DFT results

At the GGA-PBEsol level, β-cristobalite silica (110) (I4̄2d) (5.3 Å thick film) shows an ionization energy of 7.46 eV. In the lab, SiO2 (amorphous) shows an ionisation energy of 9.4 eV.

According to MS2, sodium nitrite (010) (Imm2) (5.4 Å thick film) has an ionization energy of 6.71 eV.

At the optB86b-vdW level, an ultrathin sheet of indium monoselenide (R3m) (3L) shows an ionization energy of 5.62 eV.

According to GGA-PBEsol, ordered Hf₀.₅Ti₀.₅O₂ (100) (P4̄2₁m) (7.1 Å thick film) has an ionization energy of 7.64 eV.

According to r²SCAN, a (001) film of AgCl (about 11 Å thick, with Li for the outermost Ag) has an ionization energy of 5.72 eV.

At the DFT-LDA level, the (11-20) surface of GaAl4P4As (R3m) (5.8 Å film) shows an ionization energy of 5.68 eV.

According to DFT-LDA, InGaAsSb (112̄0) (R3m) (6.4 Å thick film) has an ionization energy of 4.99 eV.

At the r2SCAN+D3(BJ) level, an ultrathin sheet of CdTeMoO₆ (P4̄2₁m) (1-layer) shows an ionization energy of 8.31 eV.

According to r2SCAN+D4, an ultrathin sheet of BiSb₃Te₆ (Pm) (2L) has an ionization energy of 4.79 eV.

According to HSE06@PBE, calcium chloride (311) (Fm3̄m) (10.0 Å thick film) has an ionization energy of 8.97 eV.

According to PBE+D3(BJ), rock-salt potassium fluoride (110) (7.5 Å thick film) has an ionization energy of 5.61 eV. Measurements on KF (Fm-3m) find an ionisation energy of 10.44 eV (photoelectric threshold).

At the HSE06+D3(BJ) level, rock-salt strontium telluride (110) (7.1 Å thick film) shows an ionization energy of 4.25 eV.

At the rev-vdW-DF2 level, a sheet of 3R-WS2 (R3m) (2 layers) (remark: doubtful) shows an ionization energy of 5.45 eV. When WS2 (R3m) is measured, the ionisation energy is 5.74 eV (film, 1 layer).

At the GGA-PBE level, orthorhombic lead chloride (010) (9.0 Å thick film) shows an ionization energy of 6.99 eV.

At the revPBE level, the (100) surface of HfO2 (P42/nmc) (5.3 Å film) shows an ionization energy of 4.43 eV.

At the GGA-PBE level, zirconia (100) (P4₂/nmc) (7.2 Å thick film) (remark: doubtful: the cells may differ in a second way, such as a distortion that only some of them made, so their differences needn't come from the stated change) shows an ionization energy of 6.06 eV.